Calculated properties

Experiment gives GaN (P63mc) a C33 of 387 GPa (wurtzite, 300 K), a C44 of 100.1 GPa (wurtzite, 0 K, through-thickness acoustic resonance), a Poisson's ratio of 0.183 (298 K), a microindentation hardness of 10.2 GPa (wurtzite), a longitudinal speed of sound of 7.8 km/s (from the single-crystal elastic constants) and a transverse speed of sound of 4.444 km/s (single crystal, average of measured single-crystal elastic constants). At the DFT (PBEsol) level, wurtzite GaN (P63mc) shows a second-order elastic constant C$_{33}$ of 383.1 GPa, a second-order elastic constant C$_{44}$ of 92.13 GPa, a polycrystalline Poisson's ratio ν (Hill average) of 0.259, an empirically estimated Vickers hardness of 16.34 GPa, a polycrystalline longitudinal elastic wave velocity v$_l$ of 7.374 km s⁻¹ and a S-wave velocity of the polycrystalline material of 4.205 km s⁻¹.
According to DFT (PBEsol), Cu1 La2 Li1 Si2 (P$\bar{6}$m2, #187) has a second-order elastic constant C$_{33}$ of 97.51 GPa, a second-order elastic constant C$_{44}$ of 50.39 GPa, a Drude plasma energy ħω_p averaged over directions of 1.854 eV, a bare in-plane plasma frequency ω$_p$,ab of 2.048 eV, a product of resistivity and electron mean free path, averaged over directions of 65.00 10⁻¹⁶ Ω m² and a (ρλ)_ab of 56.81 10⁻¹⁶ Ω m².